monoclinic VCuCl₂F [C2/m]
functional: revTPSS
net magnetic moment μ: 0.00 μB/atom

LuY2Fe3Ge6 [Cmmm]
functional: PBE
net magnetic moment μ: 0.37 μB/atom

Cr4C3N [Pm-3m], on the lattice of Nb4C3N
functional: LDA
net magnetic moment μ: 0.99 μB/atom

hexagonal manganous sulfide [P6₃/mmc], pressurized to 9 GPa
functional: WC
net magnetic moment μ: 0.00 μB/atom

L21 Ru₂FeSi
functional: PBE
net magnetic moment μ: 0.97 μB/atom

orthorhombic ferric antimonate [F222], +2.4% isotropic strain within the (100) plane
functional: PBE
net magnetic moment μ: 0.00 μB/atom

cubic V-Mn-Ni-Ga compound VMnNiGa [P4̄3m]
functional: PBE
net magnetic moment μ: 0.00 μB/atom

cubic calcium zinc chromium oxide CaZn₃Cr₄O₁₂ [Im3̄]
functional: PBE+U
net magnetic moment μ: 0.40 μB/atom

tetragonal Co-Ni-Al compound CoNiAl₂ [P4/mmm]
functional: optB86b-vdW
net magnetic moment μ: 0.13 μB/atom

tetragonal Pr-Fe-Ga-Bi compound PrFe₂GaBi [I4mm]
functional: LDA
remark: 4f moments left out
net magnetic moment μ: 0.31 μB/atom

FeCoPtNi [Pmm2], -1.6% uniaxial strain along [010]
functional: PBE
net magnetic moment μ: 1.37 μB/atom
measured: unstrained FeCoPtNi (alloy, Fm-3m): saturation moment per atom = 1.452 μB (50 K, isothermal magnetization)

MnZnSb2O7 [C2], +1.6% uniaxial strain along [010]
functional: r2SCAN
net magnetic moment μ: 0.45 μB/atom